With PBEsol+D3(BJ), we obtain for trigonal ordered Cd0.5Hg0.5S0.5Se0.5 (P3m1) a mean atomic volume of 26 Å3/atom.
Calculations on rhombohedral MgLa2SiO6 (R-3) with BEEF-vdW yield a mean atomic volume of 11 Å3/atom.
With r2SCAN, we obtain for tetragonal ordered CsMg0.5Cd0.5As (P-4m2) a mean atomic volume of 31 Å3/atom.
Calculations on Li6PO5Br (F-43m) with PBEsol yield a mean atomic volume of 11 Å3/atom.
Calculations on tetragonal GeSi2 (I-4m2) (+2.4% uniaxial deformation along [001]) with GFN1-xTB (tight binding) yield a mean atomic volume of 23 Å3/atom.
Measurements on ZnO (P63mc) find a volume of 11.90 Å³/atom (293 K, diffraction). With PBEsol, we obtain for cubic ZnO (zinc(II) oxide) (F-43m) a mean atomic volume of 12 Å3/atom.
Calculations on Mg3Hg2SSe4 (R3m) with PBEsol yield a mean atomic volume of 26 Å3/atom.
Measurements on unstrained Ca2Ge (P63mc) find a volume of 31.39 Å³/atom (diffraction). With r2SCAN, we obtain for cubic Ca2Ge (dicalcium germanide) (Fm-3m) ((001) plane strained biaxially by -1.5%) a mean atomic volume of 30 Å3/atom.